formula	symmetry	system	theory	volume [Å³ per atom]	measured
rhombohedral Ga$_2$LiSbSn	R3m	-	r2SCAN+rVV10	24.2	-
Cs7B12H12	R-3m	-	DFT (r2SCAN)	25.7	-
tetragonal N$_2$TiW	P4/mmm	-	DFT (r2SCAN)	9.8	-
orthorhombic Be$_2$O$_4$Zr	Pba2	-	DFT (r2SCAN)	8.7	-
monoclinic Ge$_3$Ni$_5$	C2/c	-	DFT (r2SCAN)	12.1	-
orthorhombic Si$_5$Ta$_6$	Ibam	-	DFT (r2SCAN)	15.5	-
monoclinic Al$_{10}$As$_2$Ga$_2$InSb$_{11}$	C2	-	DFT (r2SCAN)	28.6	-
MoO3	P63	-	hybrid DFT (HSE06)	12.3	MoO3 (Pnma): volume 12.69 Å³/atom (diffraction)
orthorhombic BiNbO$_4$	-	no spin	hybrid DFT (HSE06)	14.0	BiNbO4 (Pnna): volume 13.83 Å³/atom (diffraction)
orthorhombic Ba$_3$Mn$_7$O$_{10}$	Cmcm	-	r2SCAN+U	14.1	-
cubic GaGe	F$\bar{4}$3m	-	DFT (r2SCAN)	23.3	-
hexagonal S$_3$Sc$_2$	P6$_3$/m	-	DFT (r2SCAN)	24.3	-
monoclinic AsCa$_2$K$_3$Mo$_2$O$_{12}$	C2/c	-	DFT (r2SCAN)	16.7	-
monoclinic SSe$_2$Ti	P2$_1$/m	-	vdW-DF-cx	19.9	-
hexagonal Li$_2$S$_9$Zr$_7$	P$\bar{6}$m2	-	DFT (r2SCAN)	17.8	-
monoclinic BiF$_6$NaRb$_2$	P2$_1$/c	-	DFT (r2SCAN)	18.1	BiF6NaRb2 (Fm-3m): volume 18.24 Å³/atom (diffraction)
orthorhombic Al$_2$CoGa	Cmcm	-	DFT (r2SCAN)	13.8	-
tetragonal CaIn$_2$MoZr$_2$	P4/mmm	-	DFT-PBEsol	22.0	-
tetragonal Cd$_2$IP	I$\bar{4}$2d	-	r2SCAN+rVV10	31.6	-
orthorhombic B$_2$TiV	Amm2	-	DFT (r2SCAN)	9.7	-
cubic AlNb$_6$Pt	Pm$\bar{3}$	-	DFT (r2SCAN)	17.3	-
GaTi3N2	P63/mmc	-	DFT (r2SCAN)	11.8	-
tetragonal BaMgSi	P4/nmm	-	r2SCAN+rVV10	28.0	volume 27.88 Å³/atom (diffraction)
orthorhombic NiO$_2$	Pnnm	-	DFT (r2SCAN)	8.5	-